triclinic Ag3Zn2Al2 [P-1] by r2SCAN -> mean Ag Bader volume 18.8 Å^3, mean Zn Bader volume 15.3 Å^3, mean Al Bader volume 12.3 Å^3
monoclinic Rh2PdSn4 [C2/m] by r2SCAN -> second-order elastic constant C11 232 GPa, second-order elastic constant C12 82.9 GPa, second-order elastic constant C13 72.4 GPa, second-order elastic constant C22 107 GPa, second-order elastic constant C23 81.5 GPa, second-order elastic constant C33 155 GPa
monoclinic Bi7Fe3Ti3O21 [Cm] by r2SCAN+U -> hole effective mass along b 0.53 m0, m_h* along a 1.1 m0
orthorhombic Sr2EuCu2GaO7 [Ima2] by r2SCAN shifted to the HSE06 gap -> refractive index n_a at 589 nm 2.03, index of refraction for b-polarized light (589 nm) 2.65, refractive index n in the crystallographic c direction at λ = 589 nm 2.61
MgAu2Al [Fm-3m] by r2SCAN -> 450 nm reflectance 84 %, 550 nm reflectance 83 %, 633 nm reflectance 77 %, 650 nm reflectance 76 %
La11Co4In9 [P2/m] by r2SCAN -> In 5s electron count per atom (filled states) 1.2, band center ε_5s − E_F of occupied In states -5.45 eV, In 5p electron count per atom (filled states) 2.1, band center ε_5p − E_F of occupied In states -1.61 eV
rhombohedral RbSb(AsO4)2 [R-3] by r2SCAN shifted to the HSE06 gap -> optical absorption edge at 1 μm⁻¹ (direct transitions only) 4.97 eV, calculated onset–gap separation (E_onset − E_gap) 0.56 eV, optical absorption edge at 10 μm⁻¹ (direct transitions only) 5.55 eV, optical absorption coefficient for vertical transitions at a wavelength of 589 nm 0.00 per μm, ideal solar conversion efficiency of a 0.5 micron thick PV cell without phonon-assisted absorption 0.0 %
orthorhombic Ag2HgTeBr2 [Cmc21] by r2SCAN+rVV10 -> Br quadrupolar coupling constant C_Q (absolute value) 49.1 MHz, highest Br NQR frequency 27.1 MHz
tetragonal Mg3HfNi4 [P4/mmm] by r2SCAN -> total magnetic moment per atom 0.0 μB/atom
tetragonal Ba2PdAg [P4/mmm] by r2SCAN -> real part of the dielectric function at 633 nm 5.2, imaginary part of the relative permittivity at 633 nm 17
monoclinic AgAu3ZnGa [P21/m] by r2SCAN -> bare plasma frequency ω_pl 6.36 eV, root-mean-square Fermi velocity 9.91 ×10⁵ m/s, ρ_0λ product 12.8 ×10⁻¹⁶ Ω m², minimum plasma energy ħω_p 6.21 eV, largest intraband plasma frequency 6.48 eV, product of resistivity and electron mean free path along the most favourable axis 12.3 ×10⁻¹⁶ Ω m²
triclinic C30H30ClNO6S [P1] by r2SCAN+rVV10 -> average net Bader charge per C atom 0.15 e, average net Bader charge per H atom 0.05 e, average net Bader charge per O atom -1.24 e, average net Bader charge per N atom -1.33 e, average net Bader charge per S atom 3.09 e, average net Bader charge per Cl atom -0.25 e
monoclinic SrRhGa11 [C2/m] by r2SCAN -> Sr 4d PDOS at E_F (states/eV/Sr atom) 0.26, Rh 4d PDOS at E_F (states/eV/Rh atom) 0.43, Ga 4s PDOS at E_F (states/eV/Ga atom) 0.086, Ga 4p PDOS at E_F (states/eV/Ga atom) 0.23
hexagonal Hf4CuC3 [P63/mmc] by r2SCAN -> average net Bader charge per Hf atom 1.89 e, average net Bader charge per Cu atom -1.20 e, average net Bader charge per C atom -2.12 e
orthorhombic SbF3 (antimony trifluoride) [Imm2] by r2SCAN+rVV10 -> zz component of the Sb electric-field-gradient tensor in its principal axis system -35.8 ×10²¹ V/m², electric field gradient asymmetry η at the antimony nucleus 0.38, Sb quadrupolar coupling constant C_Q (absolute value) 471 MHz, highest Sb NQR frequency 137 MHz; vs experimental value: SbF3 (Ama2): field gradient asymmetry 0.052 (for Sb, at 298 K, by nuclear quadrupole resonance), quadrupole coupling 527.1 MHz (for Sb, for ¹²¹Sb, at 298 K, by nuclear quadrupole resonance)
triclinic USe2Br2 [P-1] by HSE06 -> calculated minimum direct energy gap 2.31 eV
BaMgSi [Pnma] by r2SCAN -> average net Bader charge per Ba atom 1.14 e, average net Bader charge per Mg atom 1.41 e, average net Bader charge per Si atom -2.55 e
Hf2Rh2SbAs [Pm] by r2SCAN -> Hf 5d electron count per atom (filled states) 2.9, band center ε_5d − E_VBM of occupied Hf states -2.57 eV, Rh 4d electron count per atom (filled states) 8.4, band center ε_4d − E_VBM of occupied Rh states -3.03 eV, Sb 5s electron count per atom (filled states) 1.5, band center ε_5s − E_VBM of occupied Sb states -10.32 eV
monoclinic C16H10Cl2N2O4 [P21/c] by r2SCAN+rVV10 -> zz component of the N electric-field-gradient tensor in its principal axis system 2.00 ×10²¹ V/m², electric field gradient asymmetry η at the nitrogen nucleus 0.99, N quadrupolar coupling constant C_Q (absolute value) 0.988 MHz, highest N NQR frequency 0.985 MHz, zz component of the Cl electric-field-gradient tensor in its principal axis system 34.2 ×10²¹ V/m², electric field gradient asymmetry η at the chlorine nucleus 0.07
triclinic C10H26Co3N4O20P4 [P-1] by HSE06 -> calculated minimum direct energy gap 4.83 eV
Mg5Ni6Sn [Cmmm] by r2SCAN -> V/N 14 Å3/atom
monoclinic Ca2NiVO6 [P21/m] by r2SCAN+U -> mean Ca Bader volume 11.0 Å^3, mean Ni Bader volume 7.5 Å^3, mean V Bader volume 6.1 Å^3, mean O Bader volume 11.7 Å^3
orthorhombic Eu2Re2O7 [Ima2] by r2SCAN -> average net Bader charge per Eu atom 1.86 e, average net Bader charge per Re atom 2.45 e, average net Bader charge per O atom -1.23 e
Sc3Zr2NbN6 [C2/m] by r2SCAN -> Sc 3d electron count per atom (filled states) 1.5, band center ε_3d − E_F of occupied Sc states -4.08 eV, Zr 4d electron count per atom (filled states) 2.3, band center ε_4d − E_F of occupied Zr states -4.47 eV, Nb 4d electron count per atom (filled states) 3.4, band center ε_4d − E_F of occupied Nb states -3.77 eV